Calculated properties

formula & symmetry & case & theory & remark & result & experiment \\
\hline
(100)-oriented SrBi₂Nb₂O₉ surface & Cmc2₁ & - & r²SCAN & - & r2SCAN E_ads(H₂, molecular) -0.08 eV & - \\
LaRu2Al2B & P4/mmm & - & r²SCAN & - & cell volume per atom 16.8 Å3/atom & volume = 16.73 Å³/atom (295 K, diffraction) \\
BaHf4Se8 & R-3m & (0001) surface & r2SCAN+rVV10 & - & work function 1.98 eV & - \\
Sc₄BiS₂ & Cmcm & - & r²SCAN & - & elongation of the Wulff shape 1.31; Wulff shape flatness 1.01; fraction of the Wulff shape covered by the predominant {hkl} family 59 %; average surface energy of the equilibrium crystal shape 0.857 J/m2; formation energy E_f of 5 nm NPs -1.336 eV atom⁻¹; degree of sphericity of the equilibrium crystal habit 0.88 & - \\
Ca2MnTaO6 & P21/m & - & r2SCAN+U & - & calculated electronic band gap 1.04 eV & - \\
Ni4GeSi3 & P21/m & (012) surface & RPBE & - & hydrogen adsorption energy calculated with the RPBE functional -0.47 eV & - \\
ReC₄O₄Cl & P2₁/c & - & r2SCAN+rVV10 & - & total magnetic moment per atom 0.00 Bohr magnetons per atom & - \\
Sr₂AgZn & Amm2 & - & r²SCAN & - & formation energy from the elements -0.24 eV atom⁻¹ & - \\
CdAlSbSe & R3m & - & r2SCAN with spin-orbit coupling & - & spin splitting at the top of the valence band with the r2SCAN meta-GGA 0.000 meV; r2SCAN k-linear spin-splitting coefficient at the VBM 0.01 eV Å; r2SCAN Rashba fraction of the VBM spin texture 0.00 %; spin splitting at the bottom of the conduction band with the r2SCAN meta-GGA 0.000 meV; linear-in-k spin-splitting parameter of the conduction band edge from r²SCAN 0.07 eV Å & - \\
Bi2SnTe4 & R-3m & - & r2SCAN+rVV10 & without spin-orbit coupling & calculated electronic band gap 0.70 eV & - \\
(001)-oriented HfNb₃ surface & Immm & - & r²SCAN & - & surface energy σ 2.16 J/m2 & - \\
La2Hg3O6 & R-3c & - & r²SCAN & - & formation energy from the elements -1.89 eV atom⁻¹ & - \\
Ti16Si31P & C2 & - & r²SCAN & - & cell volume per atom 13.9 Å3/atom & - \\
ZrTi₂ & P6/mmm & oxygen in an interstitial position (Oᵢ) & r²SCAN & in a cell of 12 atoms & binding energy of a single interstitial O atom 6.31 eV; relaxation volume of one O interstitial 1.3 Å3 & - \\
TaSb2 & C2/m & - & r²SCAN & - & total magnetic moment per atom 0.00 Bohr magnetons per atom & - \\
ScAgSn2 & P4/mmm & - & r²SCAN & - & total magnetic moment per atom 0.00 Bohr magnetons per atom & - \\